{"compound": "Bi2SnTe4", "space_group": "R-3m", "method": "HSE06", "remark": "without spin-orbit coupling", "theoretical electronic band gap [eV]": 0.83}
{"compound": "rhombohedral CsLaS2", "space_group": "R-3m", "method": "an optimally tuned hybrid with spin-orbit coupling", "theoretical electronic band gap [eV]": 4.00}
{"compound": "tetragonal TiCoBe2", "space_group": "I4/mmm", "method": "r2SCAN", "net magnetization [μB per atom]": 0.00}
{"compound": "hexagonal MgTiB4", "space_group": "P6/mmm", "method": "anisotropic Eliashberg theory in r²SCAN", "superconducting transition temperature from anisotropic Eliashberg theory with the r2SCAN functional [K]": 40.6}
{"compound": "MgSeO4", "space_group": "Cmcm", "method": "HSE06", "theoretical minimum direct band gap [eV]": 5.18, "density [g/cm^3]": 3.88}
{"compound": "Ta2Mo3", "space_group": "I4/mmm", "system": "spin-orbit: if heavy", "method": "the Boltzmann equation for a metal (on r²SCAN's electron-phonon coupling, with PBEsol's spin-orbit correction)", "electron-phonon resistivity ρ_e-ph at T = 300 K [uOhm cm]": 6.05, "ρ_ph(300 K) along the best-conducting direction (r2SCAN, SOC-corrected where applicable) [uOhm cm]": 5.37, "resistivity along the most resistive direction divided by that along the least resistive (r²SCAN, any spin-orbit correction included)": 1.51, "electronic mean free path ℓ at T = 300 K from r²SCAN, with any spin–orbit coupling correction included [nm]": 15.6, "r2SCAN Drude scattering time τ of electrons at 300 K, including any SOC correction [fs]": 17.3, "300 K resistivity of 8-nm-wide square nanowires from r2SCAN, corrected for spin-orbit interaction where applicable [uOhm cm]": 15.4, "experiment": "Mo0.6Ta0.4 (alloy, Im-3m): resistivity = 21.2 μΩ cm (273 K, dc four-probe)"}
{"compound": "orthorhombic Bi2GeO5", "space_group": "Cmc2_1", "method": "HSE06", "volume per atom [Å³ per atom]": 14.9, "experiment": "volume = 14.46 Å³/atom (diffraction)"}
{"compound": "tetragonal Al2SiO5", "space_group": "I4_1/amd", "system": "(001) facet", "method": "r2SCAN", "E_surf [J m-2]": 1.52}
{"compound": "alpha-quartz silica", "method": "HSE06", "theoretical electronic band gap [eV]": 7.78, "experiment": "band gap = 9.0 eV (quartz, approximate)"}
{"compound": "trigonal Na5Sc3Se4", "space_group": "P-3m1", "method": "r2SCAN", "ΔH_f [eV atom⁻¹]": -1.20}
{"compound": "CuSeS", "space_group": "P213", "method": "r2SCAN", "ω_p,mid/ω_p,max (principal values)": 1, "visible light transmittance of a film 10 nm thick [%]": 66, "LSPR quality factor −ε′/ε″ (λ = 633 nm)": 0.00, "optical reflectivity at a wavelength of 633 nm [%]": 11, "difference in %R between polarizations (λ = 633 nm) [points]": 0, "color coordinate difference a* − b*": 9.0}
{"compound": "CaFe2As2", "space_group": "P-3m1", "method": "r2SCAN", "ΔH_f [eV atom⁻¹]": -0.58}
{"compound": "Ca3PdP2", "space_group": "Pnma", "method": "r2SCAN", "volume per atom [Å³ per atom]": 22.6}
{"compound": "orthorhombic TeOBr2", "space_group": "Imm2", "system": "(150) facet", "method": "r²SCAN+rVV10", "E_surf [J m-2]": 0.16}
{"compound": "tetragonal NaCaB4C4", "space_group": "I422", "method": "r2SCAN", "volume per atom [Å³ per atom]": 10.6}
{"compound": "rhombohedral MgGe3Te4", "space_group": "R3m", "method": "HSE06", "theoretical minimum direct band gap [eV]": 0.84}